When orthorhombic IrPd5Mo2 [No. 38] is calculated with SevenNet-0 (machine-learned potential), the cell volume per atom is 15.2 Å³ per atom.
When cubic Pd3V [No. 221] (+0.75% [111] uniaxial strain) is calculated with WC (remark: not the ground state; doubtful), the net spin moment is 0.31 μB per atom.
We ran PBEsol on CrReNi8 [P4/m] and found that its lowest Γ-point phonon frequency excluding acoustic modes (imaginary reported as negative) is 156.5 cm⁻¹.
When 2H-AlAuO2 [No. 194] is calculated with PBEsol, the formation energy is -1.98 eV atom⁻¹.
When tetragonal PbO2 [No. 141] (under biaxial strain of +3% in the (100) plane) is calculated with r2SCAN, the c is 11.07 Å, the calculated density is 7.988 g cm⁻³, the mean nearest-neighbor separation is 2.158 Å, the minimum distance from Pb to its nearest neighbors is 2.152 Å, the distance from Pb to its farthest first-shell neighbor is 2.238 Å and the lattice strain perpendicular to the (100) planes is -2.409 %. As measured, unstrained PbO2 (P42/mnm) has a density of 9.3 g/cm³.
We ran PBEsol on monoclinic SnCa2GeTe4 [No. 10] and found that its formation energy is -0.86 eV atom⁻¹.
When Cs2Cd2BrCl5 [Cm] (on the lattice of Cs2Pb2BrCl5) is calculated with PBEsol, the lowest Γ-point phonon frequency excluding acoustic modes (imaginary reported as negative) is -33.67 cm⁻¹, the mean clamped-ion dielectric constant is 3.232 and the n∞ (orientational average) is 1.798.
We ran PBEsol on hexagonal PdSrP [No. 187] and found that its lowest Γ-point phonon frequency excluding acoustic modes (imaginary reported as negative) is 114.7 cm⁻¹.
When cubic AuK2I [No. 225] is calculated with ωB97X, the theoretical minimum direct energy gap is 6.842 eV.
When tetragonal BiIn [No. 87] is calculated with r2SCAN, the cell volume per atom is 30.4 Å³ per atom. Measurements on BiIn (P4/nmm) find a volume of 29.88 Å³/atom (diffraction).
We ran PBEsol on TaSiC2 [P63mc] and found that its elastic constant C33 is 352.4 GPa, its elastic constant C44 is 70.16 GPa, its Voigt-Reuss-Hill Poisson ratio ν_VRH is 0.289, its polycrystalline longitudinal sound velocity is 6.587 km s⁻¹, its polycrystalline shear wave velocity is 3.588 km s⁻¹ and its elastic Debye temperature θD is 517.6 K.
When tetragonal Al6PAs5 [No. 115] (at a pressure of 3 GPa) is calculated with PBEsol, the lowest Γ-point phonon frequency excluding acoustic modes (imaginary reported as negative) is 63.32 cm⁻¹, the lattice thermal conductivity (κxx + κyy + κzz)/3 at 300 K is 41.53 W m-1 K-1, the κL (⊥ c, 300 K) is 45.51 W m-1 K-1, the κph ∥ c at 300 K is 33.58 W m-1 K-1 and the average κL at 300 K (isotopically pure) is 41.53 W m-1 K-1.